Computed values

[PBE] CoINiSb (11-20) surface (space group P3m1), 7.8 Å film (remark: doubtful: it includes the strain energy of another functional's geometry): γ_surf = 0.5 J m-2
[PBEsol] CoCuNi (110) surface (space group I4mm), 3.5 Å film: net magnetic moment μ = 0.8 μB per atom
[PBEsol] TiGeO4 (space group Cmmm), (010) surface, 9.6 Å film: mean nearest-neighbour distance = 1.880 Å, height difference between the highest and lowest nuclei in the film = 8.922 Å, minimum interatomic distance = 1.812 Å
[LDA] TiTe2, sheet: lattice parameter a = 3.626 Å, thickness excluding van der Waals radii = 3.473 Å
[PBE] L10 FeNi (101) surface, 4.1 Å film: net magnetic moment μ = 1.7 μB per atom
[PBE] HfSnSe4 (space group I41/a), (001) surface, 6.9 Å film: WF = 6.0 eV
[MS2] Hf2Se3Te (space group P3m1), neutral Se-on-Te antisite, 24-atom cell: N(E) within ~0.4 eV of EF = 0.139 states/eV per atom
[r2SCAN] ordered Sn0.25Ge0.75 (space group Fmm2), Ga dopant on a Sn site, 1 in 8: energy of substitution = -0.1 eV
[rVV10] graphite (C) (space group P63/mmc): volume = 9 Å3/atom [measured: volume = 8.82 Å³/atom (diffraction)]
[CHGNet 0.3.0 (machine-learned potential)] HfS2SeSn2Te3, two-dimensional structure: mixing enthalpy ΔH_mix with respect to HfSn2S5Se and HfSn2Te5Se in the same 2D structure = 16.62 meV/atom
[PET-OMat-S+D3(BJ) (machine-learned potential)] SSeW (space group P-3m1): E_f = -0.7 eV per atom
[PET-OMAD-S (machine-learned potential)] In2NP (space group P3m1): volume = 20 Å3/atom
[PBE] rutile F2Zn (110) surface, 6.7 Å film: IP = 8.3 eV
[PBE] F2HLi (space group R-3m), neutral missing F atom, under -2% of biaxial strain in the (0001) plane (on the ordered crystal's own axes), 32-atom cell (remark: doubtful): largest atomic spin magnetic moment = 0.314 μ_B
[MACE-MPA-0 (machine-learned potential)] ordered ScIn0.5Ga0.5O3 (space group P-3m1): incompressibility = 148 GPa
[r2SCAN+D3(BJ)-ATM] InN6Sc5 (space group P2/m), neutral missing Sc atom (site 2 of 3), 24-atom cell, from the pure elements (remark: doubtful): formation enthalpy = 10.5 eV
[Stillinger-Weber (force field)] Zn2TeSe (space group P-4m2): highest Γ-point phonon frequency of the simulation cell = 313.6 cm⁻¹
[PBE+D3(BJ)] ordered Hf0.5Zr0.5Se1.5Te0.5 (space group Pm), Nb dopant on a Zr site, 1 in 4: energy of substitution = 1.9 eV
[PET-OMat-S (machine-learned potential)] AuCuSn2 (space group P-3m1): volume = 22 Å3/atom
[PBE+D3] CdCl2-type Br2Cd: volume = 30 Å3/atom
[PBE] MoSTe (space group P3m1), N dopant on a S site (site 4 of 4), 25% N (remark: doubtful): net spin magnetic moment per cell = 0.271 μ_B, largest atomic spin magnetic moment = 0.084 μ_B
[PBEsol] ZrNBr, S substituting for Br in a sheet, 12.5% S: calculated largest energy gap near the Fermi level = 1.544 eV, calculated gap between the highest occupied and lowest unoccupied levels = 0.000 eV
[HSE06@PBE] 3C-CSi (110) surface, 14.0 Å film, hydrogen-capped: calculated smallest valence-to-conduction band gap at the same k-point = 2.681 eV [measured: bulk CSi (cubic, F-43m): smallest direct gap = 6.0 eV (300 K)]
[PBEsol] corundum-type Ti2O3 (space group R-3c), (0001) surface, 9.3 Å film (remark: doubtful: it includes the strain energy of another functional's geometry): γ_surf = 1.8 J m-2